r2SCAN meta-GGA predicts that Sc₂PN in No. 194 has a cell volume per atom of 14.8 Å³/atom.
r²SCAN+rVV10 predicts that FrGaTe₂ in No. 140 has a cell volume per atom of 38.0 Å³/atom.
r2SCAN meta-GGA gives GaGeIr₂O₈ in No. 71 a cell volume per atom of 10.2 Å³/atom.
r2SCAN meta-GGA gives RePt in No. 164 a cell volume per atom of 15.0 Å³/atom.
r²SCAN+rVV10 gives CaCuBi in P63/mmc a cell volume per atom of 24.4 Å³/atom.
r2SCAN meta-GGA gives Li₂MgSiTe₄ in No. 7 a cell volume per atom of 30.9 Å³/atom.
r²SCAN+U gives BaCu₂O₄ in No. 88 a cell volume per atom of 13.3 Å³/atom.
r²SCAN+rVV10 gives Ta₅S₂ in No. 139 a cell volume per atom of 17.0 Å³/atom.
r2SCAN meta-GGA gives Ac₂AlP₃ in No. 62 a cell volume per atom of 25.8 Å³/atom.
DFT (PBEsol) gives BGO (BGO) a cell volume per atom of 15.2 Å³/atom. Experimentally, it has a volume of 15.22 Å³/atom (diffraction).
HSE06 hybrid DFT gives Nd2O3 in P-3m1 a cell volume per atom of 15.4 Å³/atom. Experimentally, Nd2O3 (P321) has a volume of 15.35 Å³/atom (diffraction).
r2SCAN meta-GGA gives SnHPO₃ (tin(II) phosphite) in No. 9 a cell volume per atom of 15.0 Å³/atom. In the lab, it shows a volume of 14.62 Å³/atom (295 K, diffraction).